Computed values

Calculations on Y3PdIn2Al3 (P-62m, hexagonal) with DFT-r2SCAN yield an atomic volume of 22 Å³/atom.
With r²SCAN+SOC, we obtain for TaRu5Si4 (P4/mmm) (-0.75% biaxial strain in the (110) plane) an atomic volume of 13 Å³/atom.
Calculations on zinc-blende CdSe (F-43m) (-1% uniaxial strain along [110]) with MACE-MPA-0+D3(BJ) (machine-learned potential) yield an atomic volume of 29 Å³/atom. As measured, unstrained CdSe (P63mc) has a volume of 28.05 Å³/atom (diffraction).
With DFT-PBEsol, we obtain for Na2HgSiS3Se (Cm, monoclinic) an atomic volume of 23 Å³/atom.
With DFT-r2SCAN, we obtain for K2LiOCl (P4/mmm, tetragonal) an atomic volume of 21 Å³/atom.
Calculations on Mn2Al (I4/mcm, tetragonal) with DFT-r2SCAN (remark: not the ground state; doubtful) yield an atomic volume of 12 Å³/atom.
With DFT-r2SCAN, we obtain for tetragonal MgF2 (initial structure: rutile) an atomic volume of 11 Å³/atom. In experiments on it, the volume is 10.73 Å³/atom (diffraction).
Calculations on wurtzite AlN (P63mc, hexagonal) (biaxial ε_∥ = -0.8%, (11-20) plane) with vdW-DF2 yield an atomic volume of 11 Å³/atom. Experiment gives unstrained AlN (P63mc) a volume of 10.43 Å³/atom (diffraction).